compound & symmetry & system & theory & remark & volume [Å³ per atom] & experiment \\
\hline
LuHfMnNi2 & #59 & superlattice, 2/2 stacking & DFT (PBEsol) & - & 16 & - \\
CuInSeS & #24 & superlattice, 1/1 stacking & N12 & - & 22 & - \\
LaNiCuSi2 & #129 & - & DFT (r2SCAN) & - & 16 & - \\
NbIrSi & #62 & - & DFT (PBEsol) & - & 15 & volume = 14.76 Å³/atom (diffraction) \\
ordered Si0.5Ge0.5O2 & #4 & superlattice, 4/4 stacking & hybrid DFT (HSE06) & - & 15 & - \\
β-gallium nitride & - & - & DFT (r2SCAN) & - & 11 & GaN (P63mc): volume = 11.52 Å³/atom (diffraction) \\
CaC2-type barium peroxide & - & - & DFT (PBEsol) & - & 16 & volume = 16.33 Å³/atom (diffraction) \\
AgScS2 & #122 & - & DFT (r2SCAN) & - & 24 & - \\
Zr8NiPtAlGa & #89 & superlattice, 1/1 stacking & hybrid DFT (HSE06) & - & 20 & - \\
Co4NiPt & P21/m & 4 + 4 superlattice & SevenNet-0 (machine-learned potential) & - & 12 & - \\
ScNbN2 & #194 & - & DFT (PBEsol) & - & 11 & - \\
HfTiBr3Cl3 & P31m & 1 + 1 superlattice & r²SCAN+D3(BJ) & - & 27 & - \\
Mo4IrRhCo2 & #123 & superlattice, 1/1 stacking & N12 & - & 14 & - \\
YAgO2 & #194 & - & hybrid DFT (HSE06) & - & 16 & - \\
Pb5SnS6 & #123 & - & DFT (PBEsol) & - & 25 & - \\
FeReAu2Ga4 & #10 & superlattice, 2/2 stacking & DFT (r2SCAN) & doubtful & 16 & - \\